Computed values

[LDA] rocksalt lead(II) selenide (No. 225), (111)-plane biaxial strain: -0.5%: volume = 27.3 Å^3/atom [experiment: unstrained PbSe (Fm-3m): volume = 28.67 Å³/atom (298 K, diffraction)]
[PBE] K2TaNbO6 (R3m): volume = 13.2 Å^3/atom
[PBEsol] Ti3PtSi4 (Pm), +2% uniaxial strain along [001]: volume = 14.6 Å^3/atom
[GFN1-xTB (tight binding)] AlB3N4 (No. 25), pressure: 1 GPa: volume = 10.7 Å^3/atom
[rigid-ion Morse (force field)] high-temperature clinoenstatite (MgSiO3) (C2/c), +0.75% biaxial strain in the (001) plane: volume = 11.2 Å^3/atom [experiment: unstrained MgSiO3 (Pbca): volume = 10.41 Å³/atom (diffraction)]
[PBEsol] NaCuSe (No. 129), -1.2% [110] uniaxial strain: volume = 18.3 Å^3/atom [experiment: unstrained NaCuSe (P4/nmm): volume = 19.11 Å³/atom (diffraction)]
[r2SCAN] SrSnHf2O6 (No. 123): volume = 13.8 Å^3/atom
[PBEsol] In4PAs2Sb (R3m): volume = 29.0 Å^3/atom